DFT results

When CoZn3 (space group I4/mmm, no. 139) is calculated with r2SCAN meta-GGA, the magnetisation is 0.24 T and the spin polarisation at Fermi level is 53 %. We ran r2SCAN+rVV10 on AsN (space group Cm) and found that its elastic constant (C11) is 75.3 GPa, its elastic constant (C12) is 15.0 GPa, its elastic constant (C13) is 3.2 GPa, its elastic constant (C22) is 74.3 GPa, its elastic constant (C23) is 3.2 GPa and its elastic constant (C33) is 9.6 GPa. When Al5Rh (space group I4/mcm, no. 140) is calculated with r2SCAN meta-GGA, the plasma frequency is 3.07 eV, the rms Fermi velocity is 4.50 ×10⁵ m/s, the resistivity times mean free path is 25.4 ×10⁻¹⁶ Ω m², the lowest plasma frequency is 2.86 eV, the highest plasma frequency is 3.17 eV and the resistivity times mean free path along best axis is 24.2 ×10⁻¹⁶ Ω m². When MnSnGeO6 (space group P42nm) is calculated with HSE06 hybrid DFT, the calculated least direct gap is 2.75 eV and the calculated band gap with spin-orbit coupling is 2.35 eV. When YBiTe3 (space group P21/m) is calculated with r2SCAN+rVV10, the field gradient Vzz (Y) is -0.37 ×10²¹ V/m², the field gradient's asymmetry (Y) is 0.64, the field gradient Vzz (Bi) is 5.50 ×10²¹ V/m², the field gradient's asymmetry (Bi) is 0.69, the quadrupole coupling size (Bi) is 56.1 MHz and the highest NQR line (Bi) is 8.97 MHz. We ran r2SCAN meta-GGA on SnTiZn (space group Cmmm, no. 65) and found that its electrons per atom (filled shells, Sn 5p) is 3.2 and its band centre from the Fermi level (filled shells, Sn 5p) is -3.80 eV. When Fe3Sn (space group I4/mmm) is calculated with r2SCAN meta-GGA, the field gradient Vzz (Sn) is 0.70 ×10²¹ V/m² and the field gradient's asymmetry (Sn) is 0.00. When lukechangite-(Ce) (C4Ce2FNa3O12) is calculated with r2SCAN+U, the energy of formation is -2.44 eV/atom. When RhIrGa4 (space group I41/amd) is calculated with r2SCAN meta-GGA, the mean Bader basin volume (Rh) is 20.6 Å³, the mean Bader basin volume (Ir) is 23.4 Å³ and the mean Bader basin volume (Ga) is 14.2 Å³. We ran HSE06 hybrid DFT on Br2CdF2K2 (space group I4/mmm, no. 139) and found that its calculated least direct gap is 4.75 eV, its calculated band gap with spin-orbit coupling is 4.53 eV and its calculated least direct gap with spin-orbit coupling is 4.58 eV. When Sr2Pt3Ge5 (space group Ibam) is calculated with r2SCAN meta-GGA, the nearest neighbours (Pt–Ge) is 2.50 Å and the nearest neighbours (Sr–Ge) is 3.13 Å. We ran r2SCAN meta-GGA on Sb2(SO4)3 (space group P21/c) and found that its volume is 13.4 Å³/atom. In the lab, it shows a volume of 12.96 Å³/atom (diffraction).